{"compound": "Heusler TiCo2Al", "system": "+3% [001] uniaxial strain", "expt.": "unstrained TiCo2Al (Fm-3m): ordered moment = 0.35 μB (for Co)", "method": "PBEsol", "density of states within about 0.2 eV of the Fermi level [states/eV per atom]": 0.653, "mean Fermi velocity [10⁵ m/s]": 2.508, "spin polarisation near the Fermi level [%]": 33.53, "largest spin moment on one atom [μB]": 0.497, "energy relative to the unstrained cell [meV/atom]": 6.171}
{"compound": "vanadium titanium niobium sulfide (VTiNbS6)", "space_group": "Cm", "method": "TM", "density of states within about 0.2 eV of the Fermi level [states/eV per atom]": 0.387, "spin polarisation near the Fermi level [%]": 6.12, "largest spin moment on one atom [μB]": 1.063}
{"compound": "Pt2Al3 intermetallic", "space_group": "P-3m1", "system": "+2% [11-20] uniaxial strain", "method": "r2SCAN", "density of states within about 0.2 eV of the Fermi level [states/eV per atom]": 0.168, "energy relative to the unstrained cell [meV/atom]": 4.082, "uniaxial stress, positive in tension [GPa]": 4.150}
{"compound": "CdAsP", "space_group": "C2", "system": "at p = 1.5 GPa", "method": "HSE06", "density of states within about 0.2 eV of the Fermi level [states/eV per atom]": 0.239}
{"compound": "CaPtGa6 intermetallic", "space_group": "P4/mmm", "system": "(001) plane strained biaxially by -0.5%", "method": "PBEsol", "density of states within about 0.2 eV of the Fermi level [states/eV per atom]": 0.296, "energy relative to the unstrained cell [meV/atom]": 0.290, "mean in-plane stress, positive in tension [GPa]": -0.282}
{"compound": "MgTiFe4", "space_group": "F-43m", "method": "SCAN+rVV10", "remark": "doubtful", "density of states within about 0.2 eV of the Fermi level [states/eV per atom]": 0.741, "spin polarisation near the Fermi level [%]": -22.04, "largest spin moment on one atom [μB]": 2.020}
{"compound": "La3Pb4 intermetallic", "space_group": "Immm", "method": "HSE06", "density of states within about 0.2 eV of the Fermi level [states/eV per atom]": 0.499}
{"compound": "WMo2 intermetallic", "space_group": "P-1", "method": "optPBE-vdW", "density of states within about 0.2 eV of the Fermi level [states/eV per atom]": 0.597}
{"compound": "PdAu intermetallic", "space_group": "R-3m", "method": "r2SCAN", "density of states within about 0.2 eV of the Fermi level [states/eV per atom]": 0.625, "mean Fermi velocity [10⁵ m/s]": 5.195}
{"compound": "Rh6PtCu intermetallic", "space_group": "C2/m", "system": "fixed Rh6NiCu cell", "method": "r2SCAN", "density of states within about 0.2 eV of the Fermi level [states/eV per atom]": 1.128}
{"compound": "niobium titanium molybdenum sulfide (NbTiMoS6)", "space_group": "P3m1", "system": "+2% biaxial strain in (0001), no Poisson relaxation", "method": "GFN1-xTB (tight binding)", "remark": "doubtful: it relaxed to a cell whose proportions differ from the given one's by over 8%", "density of states within about 0.2 eV of the Fermi level [states/eV per atom]": 0.731, "energy relative to the unstrained cell [meV/atom]": 7.490, "mean in-plane stress, positive in tension [GPa]": 3.240}
{"compound": "La2Rh4NiAs3", "space_group": "P-4m2", "method": "LDA", "density of states within about 0.2 eV of the Fermi level [states/eV per atom]": 0.849}
{"compound": "rubidium chromium telluride (Rb3CrTe4)", "space_group": "I-43m", "method": "LDA", "density of states within about 0.2 eV of the Fermi level [states/eV per atom]": 0.515, "spin polarisation near the Fermi level [%]": 99.88, "largest spin moment on one atom [μB]": 1.222}
{"compound": "tantalum ruthenium silicide (TaRu5Si4)", "space_group": "P4/mmm", "method": "PBEsol", "density of states within about 0.2 eV of the Fermi level [states/eV per atom]": 0.366}
{"compound": "CeNi intermetallic", "space_group": "Cmcm", "system": "+0.5% [010] uniaxial strain", "method": "PBEsol+SOC", "density of states within about 0.2 eV of the Fermi level [states/eV per atom]": 2.707, "mean Fermi velocity [10⁵ m/s]": 1.199}
{"compound": "Li4RhAg3", "space_group": "R-3m", "method": "LAK", "density of states within about 0.2 eV of the Fermi level [states/eV per atom]": 0.262}
{"compound": "tetragonal chromium monoboride", "method": "r2SCAN", "density of states within about 0.2 eV of the Fermi level [states/eV per atom]": 0.494}
{"compound": "vanadium zirconium platinum sulfide (VZrPtS6)", "space_group": "P3m1", "method": "rev-vdW-DF2", "density of states within about 0.2 eV of the Fermi level [states/eV per atom]": 0.297, "spin polarisation near the Fermi level [%]": 70.98, "largest spin moment on one atom [μB]": 1.173}
{"compound": "TiZnAl intermetallic", "space_group": "P6_3/mmc", "system": "+2% [1-100] uniaxial strain", "method": "BLYP", "remark": "doubtful", "density of states within about 0.2 eV of the Fermi level [states/eV per atom]": 0.523}
{"compound": "SmSF", "space_group": "P4/nmm", "system": "at p = 8 GPa", "method": "PBEsol", "density of states within about 0.2 eV of the Fermi level [states/eV per atom]": 2.845, "spin polarisation near the Fermi level [%]": 99.47, "largest spin moment on one atom [μB]": 5.089}
{"compound": "manganese aluminium boride MAB phase", "space_group": "Cmmm", "system": "+2.4% biaxial strain in (001), no Poisson relaxation", "expt.": "unstrained Mn2AlB2 (Cmmm): ordered moment = 0.71 μB (for Mn, 1.6 K, neutron powder diffraction)", "method": "r2SCAN+rVV10", "density of states within about 0.2 eV of the Fermi level [states/eV per atom]": 0.754, "spin polarisation near the Fermi level [%]": -42.34, "largest spin moment on one atom [μB]": 2.221}
{"compound": "Sc3Ni2Hg intermetallic", "space_group": "P4/mmm", "method": "LAK", "density of states within about 0.2 eV of the Fermi level [states/eV per atom]": 0.667}
{"compound": "BaNiGa2 intermetallic", "space_group": "Cmcm", "system": "under +2.25% shear between [001] and [010]", "method": "HSE06", "density of states within about 0.2 eV of the Fermi level [states/eV per atom]": 0.431, "energy relative to the unstrained cell [meV/atom]": 0.764, "shear stress [GPa]": 0.484}
{"compound": "RuCu3Al4 intermetallic", "space_group": "Cmmm", "method": "r2SCAN", "density of states within about 0.2 eV of the Fermi level [states/eV per atom]": 0.320}